Simulation summary

SrZrSbPO8 (Cm) | HSE06+BSE | lowest direct exciton binding energy: 1.477 eV | lowest dipole-allowed exciton energy: 3.416 eV | real part of the complex refractive index at 589 nm with excitonic effects: 1.866
ReTe2 (P-6m2), on the lattice of WTe2 | HSEsol (remark: doubtful) | magnetization M: 0.3 μ_B/atom
body-centered cubic niobium, under +5.4% shear between [110] and [001] | PBEsol+DMFT | long-time d-shell moment in the paramagnet (maximum over sites): 0.148 μB | largest instantaneous d-shell moment m_inst: 1.744 μB | QP mass enhancement: 1.122
MoO6W (#160) | HSE06 | enthalpy of formation: -2.0 eV per atom
BaCd6Zn (#123) | PET-MAD-S 1.6 (machine-learned potential) | arithmetic mean of the Voigt and Reuss shear moduli: 11.37 GPa | Young's modulus (Voigt–Reuss–Hill average): 31.21 GPa | C11: 57.39 GPa | C12: 23.58 GPa | C13: 36.17 GPa | C33: 69.76 GPa
Heusler AlCo2Ti (#225), uniaxial [001] strain of +3% | LDA | N(E) within ~0.2 eV of E_F: 0.792 states/eV per atom | avg. Fermi velocity v_F: 2.560 10⁵ m/s | largest local spin magnetic moment μ_spin: 0.000 μB; vs measured: unstrained AlCo2Ti (Fm-3m): ordered moment 0.35 μB (for Co)
Ag2CdSTe (#156) | PBEsol (remark: without LO-TO splitting) | maximum zone-center phonon frequency (no LO-TO splitting): 271 cm^-1
Pb2CdBr6 (P-31m), -1.5% uniaxial strain along [11-20] | DSH | calculated band gap E_g: 4.4 eV
Re3S4Te4Zr (#160) | PBEsol | V/N: 22 Å^3/atom
Pd2CuSn (P4/mmm) | HSE06 | N(E) within ~0.2 eV of E_F: 0.351 states/eV per atom | avg. Fermi velocity v_F: 8.022 10⁵ m/s
CdNi2Ta (#123) | mBEEF | V/N: 15 Å^3/atom
Ni3AuSn2Sb (Cm), +1% biaxial strain in the (001) plane | r2SCAN | V/N: 18 Å^3/atom
Cd2HgS4Sn (#65) | r2SCAN | N(E) within ~0.2 eV of E_F: 0.214 states/eV per atom
Cl6InTl (#5), (001) in-plane biaxial strain of -3.6%, no out-of-plane cell relaxation | rev-vdW-DF2 (remark: doubtful) | directionally averaged hole effective mass (harmonic mean): 2.151 mₑ
FGeI3 (#62), under 4.5 GPa | rVV10 | m_e*: 0.48 mₑ
Pb2S3Sn (#38) | PBEsol | enthalpy of formation: -0.5 eV per atom
Pt2Si3 (#116) | r2SCAN | V/N: 15 Å^3/atom
Co3S2Sn2 (#166), under biaxial strain of -0.5% in the (10-10) plane | PBEsol | c-axis lattice parameter: 12.91 Å | calculated density: 7.621 g/cm3 | avg. NN distance r_NN: 2.277 Å | shortest Sn–neighbor distance in the first coordination shell: 2.632 Å | longest Sn–X distance (X = first-shell neighbor): 2.813 Å | out-of-plane strain ε_⊥ for the (10-10) orientation: 0.399 %; vs measured: unstrained Co3S2Sn2 (rhombohedral shandite, R-3m): a = 5.376, c = 13.155 Å (hexagonal setting, powder XRD); unstrained Co3S2Sn2 (rhombohedral, R-3m): density 7.23 g/cm³ (calculated from lattice parameters)
CoCu3Pt2 (#47) | PBEsol | enthalpy of formation: -0.1 eV per atom
Ni9InSn2 (P4/mmm) | LDA (remark: doubtful: the smearing may have much effect on the result) | largest local spin magnetic moment μ_spin: 0.000 μB
W5As4 (I4/m) | AM05 | N(E) within ~0.2 eV of E_F: 0.400 states/eV per atom
Ir3Mo (#194), +3% strain along the [1-100] axis, no transverse cell relaxation | PET-OMAD-S (machine-learned potential) | E(ε) − E(0): 22.17 meV atom⁻¹ | tension-positive uniaxial stress: 15.41 GPa
Co3Ge3NiSi (#146), under biaxial strain of -2.4% in the (10-10) plane | HSE06 | calculated band gap E_g: 0.0 eV
Au2TiZn (#123), lattice fixed to that of TiAu2Al | PBEsol+SOC | N(E) within ~0.2 eV of E_F: 0.665 states/eV per atom | largest local spin magnetic moment μ_spin: 0.642 μB | largest single-atom μ_orb (magnitude): 0.022 μB
Al5S6 (#12), lattice fixed to that of Sc5S6 | PBEsol | N(E) within ~0.4 eV of E_F: 0.246 states/eV per atom
MgGaF5 (C2/c), -3.6% biaxial strain in the (100) plane | r2SCAN | V/N: 11 Å^3/atom
In4Ni3Sn (#99) | MACE-MPA-0 (machine-learned potential) | V/N: 19 Å^3/atom
CoNb (#10) | SCAN | N(E) within ~0.2 eV of E_F: 1.032 states/eV per atom
Ge3Hf3NiPt2 (#156) | PBEsol+DMFT | long-time d-shell moment in the paramagnet (maximum over sites): 0.000 μB | largest instantaneous d-shell moment m_inst: 1.016 μB
PbCa3O4 (Pm-3m) | PBEsol+D3 | m_e*: 0.67 mₑ
HgCd2Te3 (Imm2) | PBEsol | arithmetic mean of the Voigt and Reuss shear moduli: 14.04 GPa | Young's modulus (Voigt–Reuss–Hill average): 37.87 GPa | VRH Poisson's ratio: 0.348 | polycrystalline longitudinal elastic wave velocity v_l: 3.045 km/s | aggregate shear-wave velocity V_S: 1.468 km/s | Debye temperature derived from elastic moduli: 151.2 K
manganese(III) chloride (#148) | TPSS | largest local spin magnetic moment μ_spin: 3.756 μB